Computed values

Compound	Symmetry	lab value	Theory	Heat of formation [eV per atom]
YSc<sub>2</sub>Au<sub>3</sub>Sb<sub>4</sub>	I-42d, #122	-	r²SCAN+rVV10	-0.8
CuCo2O4	I41/amd	-	DFT (r2SCAN)	-1.2
Ti<sub>5</sub>V<sub>2</sub>MnFe<sub>16</sub>Si<sub>8</sub>	I4/mmm, #139	-	DFT (r2SCAN)	-0.4
ordered Hg<sub>0.25</sub>Cd<sub>0.75</sub>S	P-43m, #215	-	r²SCAN+rVV10	-0.6
CaZn<sub>3</sub>O<sub>4</sub>	Pmn2<sub>1</sub>, #31	-	DFT (r2SCAN)	-2.0
zinc-blende BeS	F-43m, #216	formation enthalpy -238 kJ/mol (298 K)	DFT (r2SCAN)	-1.2
SnTa2MoSe3S3	P3m1	-	DFT (r2SCAN)	-0.9
Ni<sub>12</sub>Al<sub>6</sub>Sb	R-3, #148	-	DFT (r2SCAN)	-0.4
K<sub>2</sub>CuVSe<sub>2</sub>S<sub>2</sub>	Fdd2, #43	-	DFT (r2SCAN)	-1.1
TiF2	P63/mmc	-	optB86b-vdW	-3.0
Na<sub>3</sub>In<sub>2</sub>Hf<sub>4</sub>N<sub>8</sub>F	P-3m1, #164	-	hybrid DFT (HSE06)	-1.2
BiInS<sub>2</sub>	R-3m, #166	-	optB86b-vdW	-0.4
Ta<sub>4</sub>CN<sub>4</sub>	I4/m, #87	-	DFT (r2SCAN)	-1.1
TlTiVO<sub>5</sub>	Pna2<sub>1</sub>, #33	-	r²SCAN+U	-2.5
Gd<sub>4</sub>Sc<sub>4</sub>W<sub>3</sub>MoO<sub>24</sub>	P1, #1	-	DFT (r2SCAN)	-3.2
FeVO<sub>4</sub>	C2/m, #12	FeVO4 (P-1): formation enthalpy -277.72 kcal/mol (298 K)	r²SCAN+U	-2.0
V<sub>6</sub>ON<sub>5</sub>	P-62m, #189	-	DFT-PBEsol	-1.5
KTlRe<sub>2</sub>O<sub>8</sub>	P1, #1	-	DFT (r2SCAN)	-1.8
Ta3Mo3N4	P4mm	-	DFT (r2SCAN)	-0.9
InS<sub>9</sub>	P-3, #147	-	HSEsol	-0.1
SrCaNi<sub>2</sub>H<sub>6</sub>	P4/mmm, #123	-	DFT (r2SCAN)	-0.5
Ba<sub>2</sub>Sr<sub>3</sub>Ge<sub>2</sub>N<sub>6</sub>	C2/c, #15	-	hybrid DFT (HSE06)	-0.6
cubic WC	-	WC (P-6m2): formation enthalpy -40.1 kJ/mol (at 298 K, by combustion calorimetry)	DFT-PBEsol	0.2
Y<sub>2</sub>BiThO<sub>4</sub>	P4/mmm, #123	-	DFT (r2SCAN)	-3.4
Y2ScH3O3	Imm2	-	DFT (r2SCAN)	-2.4
Ni<sub>6</sub>SbO<sub>8</sub>	Fm-3m, #225	-	DFT (r2SCAN)	-1.1
AlGeO<sub>3</sub>	C2/m, #12	-	hybrid DFT (HSE06)	-2.3
Os<sub>2</sub>GaGe<sub>2</sub>	P-4c2, #116	-	DFT (r2SCAN)	0.0
Mg<sub>2</sub>MoB<sub>6</sub>	P6/mmm, #191	-	DFT (r2SCAN)	-0.3
hexagonal Li<sub>2</sub>O<sub>2</sub>	-	formation enthalpy -634.3 kJ/mol (298.15 K)	DFT (r2SCAN)	-1.5
Cu<sub>3</sub>Ag	P4/nmm, #129	-	DFT (r2SCAN)	0.1
Ti<sub>2</sub>Nb<sub>3</sub>Al	P-3m1, #164	-	DFT (r2SCAN)	-0.1